Simulation summary

- TaZnNa<sub>2</sub>O<sub>4</sub> in P-6m2, no. 187: SevenNet-l3i5 (machine-learned potential) (remark: without LO-TO splitting) highest optical phonon frequency at Γ 806 cm^-1
- V<sub>5</sub>B<sub>2</sub>Si in I4/mcm, no. 140, +1.6% (100) biaxial strain, out-of-plane dimension fixed: r2SCAN DOS within ~0.4 eV of E<sub>F</sub> 0.445 states/eV per atom, elastic strain energy 9.970 meV per atom, mean in-plane stress σ<sub>∥</sub> (positive = tensile) 8.768 GPa
- TaNb2AsO10 in Pm, at 16 GPa: HSE06@PBE calculated minimum direct band gap 2.809 eV
- vacancy-ordered double perovskite Cs2TeCl6 in Fm-3m, +2% biaxial strain in the (001) plane, other dimensions held: r2SCAN softest optical mode frequency at q = 0 (negative if unstable) 38.80 cm^-1, average ε<sub>∞</sub> 3.009, orientationally averaged refractive index in the long-wavelength limit 1.735, Δn (n<sub>e</sub> − n<sub>o</sub>) 0.000
- Sn<sub>4</sub>Cu in Ccce, no. 68, under biaxial strain of +3% in the (010) plane: MACE-MPA-0 (machine-learned potential) elastic strain energy 8.911 meV per atom, mean in-plane stress σ<sub>∥</sub> (positive = tensile) 1.765 GPa
- Ga<sub>7</sub>CCl<sub>12</sub> in R-3, no. 148, pressurized to 8 GPa: PW91 DOS within ~0.4 eV of E<sub>F</sub> 0.163 states/eV per atom
- PbAl<sub>2</sub> in I4/mmm, no. 139: PET-OMAD-S (machine-learned potential) (remark: doubtful: it relaxed to a cell whose proportions differ from the given one's by over 8%) softest optical mode frequency at q = 0 (negative if unstable) 50.60 cm^-1
- BeLiAs in P4/nmm, no. 129, +2% strain applied along the [100] axis: LDA atomic volume 13.9 Å³/atom [observed: unstrained BeLiAs (P4/nmm): volume 14.57 Å³/atom (diffraction)]